{"formula": "Mo2C (010) surface", "sg": "Pbcn, #60", "case": "12.0 Å film", "xc": "PBE", "remark": "doubtful: it includes the strain energy of another functional's geometry", "surface energy [J/m²]": 3.1}
{"formula": "InGa2As3 (11-20) surface", "sg": "P3m1, #156", "case": "4.2 Å film", "xc": "PBE", "electron affinity [eV]": 3.7}
{"formula": "In2AlBO6", "sg": "R32, #155", "xc": "PBEsol", "remark": "doubtful: it includes the strain energy of another functional's geometry", "energy of mixing from InBO3 and InAlO3 in the R-3c structure [meV/atom]": 70.06}
{"formula": "sinoite (Si2N2O)", "case": "(010) slab, 11.0 Å film", "xc": "PBEsol+D3(BJ)", "ionization energy [eV]": 6.6}
{"formula": "TiNbSi2", "sg": "Immm", "case": "(010) surface, 6.7 Å film", "xc": "PBEsol", "density of states within about 0.2 eV of the Fermi level [states/eV per atom]": 0.757}
{"formula": "AlScGaN3 (110) surface", "sg": "I4mm, #107", "case": "4.3 Å film", "xc": "PBEsol", "theoretical smallest direct gap [eV]": 1.304}
{"formula": "CsKH2F4", "sg": "I422", "case": "neutral Cs-on-K antisite, under +1.6% of biaxial strain in the (001) plane, 32-atom cell, from the pure elements", "xc": "PBEsol", "formation energy [eV]": -0.2}
{"formula": "orthorhombic GeS", "sg": "Pnma", "xc": "rev-vdW-DF2", "volume [Å³ per atom]": 21, "measured": "volume = 20.54 Å³/atom (diffraction)"}
{"formula": "α-cristobalite SiO2", "xc": "PBE", "remark": "doubtful: it includes the strain energy of another functional's geometry", "formation energy [eV per atom]": -2.6, "measured": "formation enthalpy = -909.5 kJ/mol (α-cristobalite, 298 K)"}
{"formula": "α-Rh2As", "case": "Sn-for-As substitution, 1 in 8", "xc": "r²SCAN", "density of states within about 0.4 eV of the Fermi level [states/eV per atom]": 0.416}
{"formula": "BiSbBr6", "sg": "C2, #5", "xc": "PBE+D3(BJ)", "volume [Å³ per atom]": 35}
{"formula": "CrFeTe2", "sg": "P-3m1", "case": "(11-20) surface, 4.0 Å film", "xc": "PBEsol", "density of states within about 0.2 eV of the Fermi level [states/eV per atom]": 1.318, "spin polarisation near the Fermi level [%]": -29.40, "largest spin moment on one atom [μB]": 2.788}
{"formula": "BaSrTiHfO6 (100) surface", "sg": "I-4, #82", "case": "11.4 Å film", "xc": "PBEsol", "mean distance to the nearest neighbour [Å]": 2.056, "distance between the film's outermost nuclei [Å]": 10.59, "shortest distance between two atoms [Å]": 1.759}
{"formula": "TaVO5 (010) surface", "sg": "P2_1/m, #11", "case": "9.3 Å film", "xc": "rSCAN", "theoretical smallest direct gap [eV]": 1.423}
{"formula": "InAlSbAs", "sg": "P3m1, #156", "xc": "PET-OMat-S+D3(BJ) (machine-learned potential)", "volume [Å³ per atom]": 29}
{"formula": "ordered ZrAs1.5P0.5", "sg": "Pm, #6", "xc": "PET-OMAD-S (machine-learned potential)", "shear modulus (Hill average) [GPa]": 73.93, "Young's modulus (Hill average) [GPa]": 183.2}
{"formula": "Cr3CoS4Br4", "case": "two-dimensional (2D) nanosheet", "xc": "PBE", "ionization energy [eV]": 5.8}
{"formula": "CuPt-ordered GaAs0.5Sb0.5 (11-20) surface", "sg": "R3m, #160", "case": "6.4 Å film", "xc": "PBE+D3(BJ)", "ionization energy [eV]": 4.8}
{"formula": "Hf4Sn2SiGeO16", "sg": "P-4m2, #115", "xc": "MACE-MPA-0 (machine-learned potential)", "volume [Å³ per atom]": 12}
{"formula": "LiMg2", "sg": "R32", "xc": "PBE", "volume [Å³ per atom]": 22}
{"formula": "hexagonal Laves phase CaMg2", "case": "neutral Ca-on-Mg antisite (12-fold site), 36-atom cell, Mg-rich", "xc": "r²SCAN", "formation energy [eV]": 0.9}
{"formula": "WB4", "sg": "Immm, #71", "case": "Ta-for-W substitution, under +1.5% of biaxial strain in the (001) plane, 1 in 6", "xc": "PBE", "remark": "doubtful: it includes the strain energy of another functional's geometry", "substitution energy [eV]": 0.0}
{"formula": "In2GaSb3", "sg": "I-4m2", "case": "(100) surface, 4.5 Å film", "xc": "LDA", "ionization energy [eV]": 4.8}
{"formula": "rock-salt PbTe (001) surface", "case": "12.9 Å film", "xc": "PBEsol", "surface energy [J/m²]": 0.2}
{"formula": "BiVC2", "sg": "P3m1, #156", "xc": "vdW-DF-C09", "formation energy [eV per atom]": 0.8}
{"formula": "β-LiPb (110) surface", "case": "7.4 Å film", "xc": "PBE", "remark": "doubtful: it includes the strain energy of another functional's geometry", "surface energy [J/m²]": 0.4}
{"formula": "Zr5Al2C3", "sg": "C2/m, #12", "case": "B-for-C substitution (site 1 of 2), 1 in 9", "xc": "PET-OMat-S (machine-learned potential)", "substitution energy [eV]": 1.1}
{"formula": "SrCu2Sb2 (100) surface", "sg": "P4/nmm, #129", "case": "4.6 Å film", "xc": "r²SCAN", "remark": "doubtful: it includes the strain energy of another functional's geometry", "surface energy [J/m²]": 0.6}
{"formula": "MgZnO2", "sg": "R3m", "case": "neutral Zn vacancy, 28-atom cell, from the pure elements", "xc": "PBEsol+D3(BJ)", "formation energy [eV]": 6.6}
{"formula": "Bi2Sb2S3Te3", "case": "Cl-for-S substitution (next to 3 Sb) in a sheet, 1 in 6", "xc": "PBEsol", "remark": "doubtful", "net spin moment of the cell [μB]": 0.298, "largest spin moment on one atom [μB]": 0.021}
{"formula": "MoS2", "case": "two-dimensional (2D) nanosheet", "xc": "r²SCAN", "lattice constant a [Å]": 3.183, "height between the outermost atoms [Å]": 3.105}
{"formula": "ZrTiCu2", "sg": "P4/mmm", "xc": "EAM (force field)", "bulk modulus [GPa]": 119}